Computed values

Crystal  Space group  System  experimental value  Method  Remark  Formation energy from the elements [eV/atom]
MgZn2Cd2O5  #8  -  -  PBE+D3(BJ)  doubtful: it includes the strain energy of another functional's geometry  -1.5
Cd5HgS3TeSe2  #6  -  -  GGA-PBE  -  -0.5
Hf2ZrTiS8  #10  -  -  PET-MAD-S 1.6 (machine-learned potential)  doubtful: it includes the strain energy of another functional's geometry  -1.8
PbCdHgSn2S5  #107  -  -  PET-OMat-S (machine-learned potential)  -  -0.4
NiSi2  #225  -  formation enthalpy -87.7 kJ/mol  GGA-PBEsol  -  -0.5
alpha-MoB2  P6/mmm  -  formation enthalpy -96.3 kJ/mol (hexagonal, 298 K)  GGA-PBEsol  -  -0.3
monoclinic ZrO2  -  -  formation enthalpy -1101 kJ/mol (at 298.15 K)  GGA-PBE  doubtful: it includes the strain energy of another functional's geometry  -3.5
η-AuSn4  #68  -  AuSn4 (η, Aea2): formation enthalpy -38.7 kJ/mol (273 K)  GGA-PBEsol  doubtful: it includes the strain energy of another functional's geometry  -0.1
InScGaN3  Cm  -  -  GGA-PBE  doubtful: it includes the strain energy of another functional's geometry  -0.6
SbBr3  #12  2D slab, 1 layer  -  PBE+D3(BJ)  -  -0.8
RuRhAgAl  F-43m  -  -  PET-OMat-S (machine-learned potential)  -  0.0
rock-salt SnSe  -  -  SnSe (Pnma): formation enthalpy -88.6 kJ/mol  RPBE  -  -0.4